DFT results

When B2NP in R3m is calculated with PBEsol, the atomic volume is 8.7 Å^3/atom.

We ran PET-MAD-S 1.6 (machine-learned potential) on ordered In$_{0.5}$GaAl$_{0.5}$Se$_3$ in No. 146 (-3% uniaxial deformation along [0001]) and found that its atomic volume is 22.0 Å^3/atom.

We ran PBEsol on SnSbF in No. 187 and found that its atomic volume is 20.0 Å^3/atom.

We ran CHGNet 0.3.0 (machine-learned potential) on SrCo$_2$P$_2$ in No. 139 (-0.8% uniaxial deformation along [001]) and found that its atomic volume is 16.4 Å^3/atom. When unstrained SrCo2P2 (I4/mmm) is measured, the volume is 16.71 Å³/atom (diffraction).